Formula & Space group & System & Functional & Remark & Result & experiment \\
\hline
chalcopyrite Ga2PAs & I-42d & (110) surface, 13.7 Å film & PBE+D3 & doubtful: it includes the strain energy of another functional's geometry & γ$_{surf}$ 0.88 J m⁻² & - \\
tin carbide (SnC) & P6$_3$mc, no. 186 & biaxially strained by +0.8% in the (0001) plane & PBEsol0 & - & computed widest gap in the density of states around E$_F$ 2.326 eV; computed HOMO-LUMO energy gap ΔE$_{HL}$ 2.326 eV & - \\
indium(III) arsenide (InAs) & - & film with its surfaces parallel to the (110) planes, film thickness ~9 Å & HSE06@PBE & doubtful: the k-mesh, or the interpolation on it, may be too coarse & electron affinity 3.96 eV & - \\
rocksalt titanium mononitride & - & - & PBEsol & - & electronic DOS in a window of about ±0.2 eV centered on the Fermi energy 0.419 states/eV per atom; average Fermi velocity 7.124 10⁵ m/s & - \\
aluminum monoxycarbide (Al$_2$CO) & P$\bar{6}$m2, no. 187 & (11$\bar{2}$0) surface plane, t$_{film}$ = 5.2 Å & HSE06@PBE & - & computed minimum direct band gap 3.452 eV & - \\
ordered TiGa$_{0.25}$Al$_{0.75}$ & Pmmm, no. 47 & - & PBE & - & electronic DOS in a window of about ±0.4 eV centered on the Fermi energy 0.858 states/eV per atom & - \\
RuIr3O8 & Cmmm & - & r2SCAN & doubtful: it includes the strain energy of another functional's geometry & heat of formation -1.02 eV per atom & - \\
(11$\bar{2}$0)-oriented RhCo surface & P$\bar{6}$m2, no. 187 & t$_{film}$ = 6.6 Å & PBE & - & work function φ 4.42 eV & - \\
Pd$_3$Ni & C2/c, no. 15 & - & LDA & - & magnetic moment 0.44 μB per atom & - \\
Au$_2$PdSn$_3$ & P$\bar{3}$m1, no. 164 & zinc substituting for palladium (ZnPd), x_Zn = 25% & PBEsol & - & a 4.256 Å; c-axis length 16.52 Å; average distance from the dopant site to its 8 nearest neighbors 2.759 Å; ΔV/V (per-atom volumes) 0.945 % & - \\
ordered InP$_{0.6}$As$_{0.4}$ & R3m, no. 160 & - & PET-MAD-S 1.6+D3(BJ) (machine-learned potential) & - & heat of formation -0.36 eV per atom & - \\
Ba2TiO4 & I4/mmm & neutral Ba vacancy, 35-atom cell, from the pure elements & PET-OMat-S (machine-learned potential) & - & defect formation enthalpy ΔH$_f$ 7.21 eV & - \\
RuNiGe4 & R-3m & neutral Ge-on-Ni antisite, 24-atom cell, from the pure elements & r2SCAN & doubtful: it includes the strain energy of another functional's geometry & defect formation enthalpy ΔH$_f$ 1.82 eV & - \\
(100)-oriented RhIrO$_4$ surface & Cmmm, no. 65 & t$_{film}$ = 6.4 Å & PBE & - & electronic DOS in a window of about ±0.2 eV centered on the Fermi energy 0.888 states/eV per atom & - \\
ordered In$_{0.5}$Ga$_{0.5}$Se & P$\bar{6}$m2, no. 187 & neutral indium vacancy (VIn), simulation box of 32 atoms & LDA & doubtful & net μ$_{spin}$ per cell 0.499 μ_B; largest atomic spin magnetic moment 0.042 μ_B & - \\
GaNbO4 & C2/m & (110) surface, 3.6 Å film & PBEsol & - & electron affinity 4.11 eV & - \\
Ti$_3$Co$_4$Al$_5$ & Pm, no. 6 & neutral aluminum antisite on the titanium site (AlTi) (site 2 of 3), simulation box of 24 atoms & r2SCAN & - & electronic DOS in a window of about ±0.4 eV centered on the Fermi energy 0.622 states/eV per atom & - \\
AuSn2 & Pbca & - & PBE & - & a 7.051 Å; b 7.161 Å; c-axis length 12.12 Å & a = 6.909, b = 7.037, c = 11.789 Å (diffraction, on the paper's own axes) \\
WC & - & (11-20) film, about 9 Å thick, with As for the outermost C & optB88-vdW & - & electronic DOS in a window of about ±0.2 eV centered on the Fermi energy 0.452 states/eV per atom & - \\
ordered Al$_{0.125}$Ga$_{0.875}$P$_{0.875}$Sb$_{0.125}$ & Cm, no. 8 & - & LDA & doubtful: it includes the strain energy of another functional's geometry & energy relative to the composition-weighted average of Ga$_8$P$_7$Sb and Al$_8$P$_7$Sb in their Cm forms 4.331 meV/atom & - \\
6R-CaGe2 & R-3m & (11-20) surface, 6.0 Å film & PBEsol & - & γ$_{surf}$ 0.76 J m⁻² & - \\
CdHgSSe & P3m1 & (11-20) surface, 6.3 Å film & MACE-MPA-0 (machine-learned potential) & - & γ$_{surf}$ 0.20 J m⁻² & - \\
(110)-oriented ordered Sc$_{0.6}$In$_{0.2}$Al$_{0.2}$N surface & I4mm, no. 107 & t$_{film}$ = 6.7 Å & MS2 & - & IP 3.90 eV & - \\
Ni2Zn2SbAs & P4mm & neutral Sb vacancy, 24-atom cell, from the pure elements & LDA & doubtful: it includes the strain energy of another functional's geometry & defect formation enthalpy ΔH$_f$ 1.80 eV & - \\